According to PBE, PtVTe4 in P2/m has a total magnetic moment per atom of 0.27 Bohr magnetons per atom.

According to LDA, CuCo2Ru in Imm2 (-4.5% uniaxial strain along [010]) has a total magnetic moment per atom of 0.56 Bohr magnetons per atom.

At the rVV10+U level, BiPCr2O6 in R3 (remark: not the ground state) shows a total magnetic moment per atom of 0.60 Bohr magnetons per atom.

According to HSE06, FeMg3F8 in Cmmm has a total magnetic moment per atom of 0.33 Bohr magnetons per atom.

At the LDA level, Mn3VO8 in Pmmm (+1.5% biaxial strain in the (010) plane) shows a total magnetic moment per atom of 0.29 Bohr magnetons per atom.

According to HSEsol, Ru2CaSrO6 in Imm2 has a total magnetic moment per atom of 0.40 Bohr magnetons per atom.

According to LDA, Ti2NbVS8 in Pmmm (+1.5% shear strain between [010] and [100]) has a total magnetic moment per atom of 0.00 Bohr magnetons per atom.

At the revPBE level, lanthanum titanium trioxide (LaTiO3) in P3m1 (on the lattice of LaLuO3) shows a total magnetic moment per atom of 0.20 Bohr magnetons per atom. Experiment gives unstrained LaTiO3 (phase not stated) a saturation moment per atom of 0.0014 μB (polycrystal, 4.2 K, weak ferromagnet, approximate value).

According to LDA, Mn5FeSn2 in Amm2 (+2.4% biaxial strain in the (010) plane, other dimensions held) has a total magnetic moment per atom of 1.74 Bohr magnetons per atom.

According to PBEsol, β-iron monoboride (spins ferromagnetic) has a total magnetic moment per atom of 0.56 Bohr magnetons per atom. Experimentally, FeB (beta-FeB type, Pnma) has a saturation moment per atom of 0.55 μB (4 K, magnetometry).

According to revTPSS, Sc2RuFeO6 in R3 has a total magnetic moment per atom of 0.40 Bohr magnetons per atom.

According to TPSS, NbTiO4 in I-4m2 has a total magnetic moment per atom of 0.11 Bohr magnetons per atom.

At the PBE+U level, HfFeF7 in P21/m shows a total magnetic moment per atom of 0.00 Bohr magnetons per atom.

According to MS2, MnAs in Pnma has a total magnetic moment per atom of 0.88 Bohr magnetons per atom. As measured, MnAs (phase not stated) has a saturation moment per atom of 1.7 μB (saturation moment at 0 K).

At the PBE level, NiS in Fm-3m (+4.5% uniaxial strain along [111]) shows a total magnetic moment per atom of 0.00 Bohr magnetons per atom.

At the PBE+D3(BJ) level, ReMoS3Se in P3m1 shows a total magnetic moment per atom of 0.09 Bohr magnetons per atom.